Simulation summary

At the r2SCAN meta-GGA level, CaLaCdCu (space group F-43m) shows a K$_0$ of 46 GPa.

According to HSE06 hybrid DFT, tetragonal Sn$_2$InMg$_9$ (space group P4/mmm) has a computed energy band gap of 0.00 eV.

At the BEEF-vdW level, rhombohedral Sr$_2$BN$_2$Br (space group R$\bar{3}$m) shows an E$_f$ of -1.52 eV/atom.

According to r2SCAN+SOC, LT-Mo$_2$ZrO$_8$ (+2% axial strain in the [001] direction) has an E(ε) − E(0) of 1.889 meV atom⁻¹ and a σ (uniaxial, tension positive) of 1.602 GPa.

According to SOGGA, K2SnHfSe4 (space group P2/m) has a minimum optical phonon frequency ω$_{min}$ at the Γ point (imaginary modes negative) of 55.06 1/cm.

At the SevenNet-l3i5+D3(BJ) (machine-learned potential) level, orthorhombic SiSe$_2$ (space group Ibam) shows a volume of 26.4 Å3/atom. Experiment gives it a volume of 28.28 Å³/atom (diffraction).

At the DFT (PBEsol) level, CoPd2Ni3As3 (space group Amm2) shows an aggregate compressional wave velocity V$_P$ of 4.971 km s⁻¹, a transverse sound velocity v$_t$ of the polycrystalline aggregate of 2.003 km s⁻¹ and a θ$_D$ from the mean sound velocity of 288.1 K.

According to r2SCAN+rVV10, tetragonal SnAuNi (space group I4/mmm) (+1.5% [100] uniaxial strain, lateral dimensions fixed) has a density of states within about 0.2 eV of the Fermi energy of 0.644 states/eV per atom, an E(ε) − E(0) of 2.032 meV atom⁻¹ and a σ (uniaxial, tension positive) of 2.486 GPa.

At the r2SCAN meta-GGA level, rhombohedral Be$_3$Zn$_2$MgAs$_3$H$_3$ (space group R3) shows a density of states within about 0.4 eV of the Fermi energy of 0.097 states/eV per atom and a highest Γ-point phonon frequency of the simulation cell of 1531 1/cm.

At the MN15 level, zinc blende HgTe (+3% axial strain in the [111] direction) shows a computed minimum direct energy gap of 0.911 eV. Experimentally, unstrained HgTe (F-43m) has a band gap of 0.0 eV (300 K).

At the PBEsol+U level, rhombohedral ZnYSbO (space group R$\bar{3}$m) shows a density of states within about 0.2 eV of the Fermi energy of 0.140 states/eV per atom.

At the DD-r2SCANH level, monoclinic AuTlI$_2$ (space group C2/m) (+0.5% axial strain in the [001] direction) shows a computed minimum direct energy gap of 3.538 eV.

According to r2SCAN meta-GGA, hcp Rb (space group P63/mmc) has a calculated density of 1.486 g/cm³, an average nearest-neighbor distance of 5.128 angstrom, an a-axis length of 5.128 angstrom and a shortest distance between rubidium and a neighbouring atom of 5.128 angstrom. When Rb (bc cubic, Im-3m) is measured, the density is 1.53 g/cm³ (293 K).

At the RPA@r2SCAN level, hexagonal PdPt (space group P$\bar{6}$m2) shows an E$_f$ of 0.00 eV/atom.

At the r2SCAN meta-GGA level, cubic PtNiGe (space group F$\bar{4}$3m) shows an E$_f$ of -0.31 eV/atom.

According to PET-OMat-S (machine-learned potential), CaAu4Sb (space group F-43m) has an E$_f$ of -0.41 eV/atom.

According to r2SCAN+SOC, monoclinic Ti$_3$TaSi$_4$ (space group Pm) has a volume of 14.8 Å3/atom.

At the MACE-MPA-0 (machine-learned potential) level, SrCaHf2O6 (space group Imm2) shows a volume of 13.5 Å3/atom.

According to HSE06 hybrid DFT, AgCuZnSiTe2Se2 (space group P1) has an E$_f$ of -0.39 eV/atom.

At the PET-OMAD-S (machine-learned potential) level, rhombohedral AlIn$_3$As$_4$ (space group R3m) shows a volume of 26.9 Å3/atom.

At the optB88-vdW level, Pt (space group Im-3m) shows a density of states within about 0.2 eV of the Fermi energy of 1.022 states/eV per atom, an average electron speed at the Fermi level of 6.516 10⁵ m/s and an energy relative to fcc of 75.53 meV atom⁻¹.

According to DFT (PBEsol), YHfPt4Al2 (space group P-6m2) has an intrinsic resistivity at 300 K of 21.9 μΩ·cm.

At the SevenNet-l3i5 (machine-learned potential) level, orthorhombic PtBa$_2$O$_4$ (space group Pbam) (remark: without LO-TO splitting) shows a highest phonon wavenumber at q = 0 (without LO–TO splitting) of 514 1/cm.

At the DFT (PBEsol) level, GaAl2As2Sb (space group I-4m2) shows a K$_0$ of 64 GPa.

At the HSE06 hybrid DFT level, Cu2CdSiS2Te2 (space group C2) (-1% uniaxial strain along [001]) (remark: without LO-TO splitting) shows a highest phonon wavenumber at q = 0 (without LO–TO splitting) of 487 1/cm.

At the SevenNet-l3i5 (machine-learned potential) level, cubic Tl$_2$OsTi (space group F$\bar{4}$3m) shows a volume of 19.7 Å3/atom.

According to mBEEF, rhombohedral AgLa$_2$C (space group R$\bar{3}$m) has a volume of 24.8 Å3/atom.

According to EAM (force field), tetragonal Cu$_3$Ag$_5$ (space group P4/mmm) has a volume of 15.5 Å3/atom.

According to RS-DDH, rhombohedral LuKO$_2$ (space group R3m) has a computed minimum direct energy gap of 6.260 eV.

At the HSE06 hybrid DFT level, trigonal HgHfS$_2$ (space group P3m1) shows a computed energy band gap of 0.44 eV.

According to DFT (PBEsol), CsAgTe (space group P4/nmm) (remark: doubtful) has a static relative permittivity of 11.7.

At the PET-OMAD-S+D3(BJ) (machine-learned potential) level, SeOF2 (space group Pca21) (at 2 GPa) shows a volume of 13.8 Å3/atom. Experimentally, SeOF2 (Pca21) at ambient pressure has a volume of 16.44 Å³/atom (diffraction).